Crystal; Space group; System; Theory; Remark; Result; observed
orthorhombic MgSiN2; Pna21; +2.4% biaxial strain in the (010) plane, other dimensions held; DFT-PBEsol; -; "strain energy per atom 14.41 meV atom⁻¹; half-trace of the in-plane stress tensor (compression negative) 8.670 GPa"; -
Ti2Mo2CN3; P3m1; uniaxial strain ∥ [0001]: -1.5%; rSCAN; doubtful; "DOS within ~0.2 eV of E_F 0.393 states/eV per atom; spin polarization ratio near the Fermi energy -30.25 %; highest spin magnetic moment among all atomic sites 0.556 Bohr magnetons"; -
zirconium(IV) silicate; F-43m; -; DFT-PBE; doubtful; "unit-cell parameter a 8.293 Å; mean bond length between the Zr site and its 4 nearest neighbours 1.956 Å"; -
calcium titanium trioxide; R-3; -; WC; -; calculated minimum direct band gap 3.705 eV; CaTiO3 (orthorhombic perovskite, Pnma): smallest direct gap 3.5 eV (Gamma-Gamma, approximate)
ErPtCu4; F-43m; -; PET-OMat-S (machine-learned potential); -; V/N 14.4 A^3/atom; -
ordered Ge0.5Si1.5C3; Cm; -; DFT-PBE; -; V/N 9.9 A^3/atom; -
NBT; P4/mmm; -; PBE+U; doubtful; m_h* (harmonic average over directions) 1.477 mₑ; -
ordered Cd0.5Zn0.5S; Pm; (001)-plane biaxial strain: -0.75%; DFT-PBEsol; -; V/N 21.7 A^3/atom; -
ordered In1.5Ga0.5AsBi; P-4m2; -; PBEsol+D3; doubtful; "shear modulus (VRH average) 16.57 GPa; VRH-averaged elastic modulus E 44.63 GPa; elastic tensor component C11 63.98 GPa; elastic tensor component C12 43.31 GPa; elastic tensor component C13 39.06 GPa; elastic tensor component C33 65.69 GPa"; -
beta-quartz silicon(IV) oxide; -; (0001)-plane biaxial strain: -1.2%; DFT-PBE; -; "strain energy per atom 1.990 meV atom⁻¹; half-trace of the in-plane stress tensor (compression negative) -1.720 GPa"; -
rock-salt silver monofluoride; -; -; CHGNet 0.3.0 (machine-learned potential); -; V/N 16.2 A^3/atom; volume 14.89 Å³/atom (diffraction)
LaRu2Cd2B; P4/mmm; (001)-plane biaxial strain: +3%; DFT (r2SCAN); -; V/N 19.0 A^3/atom; -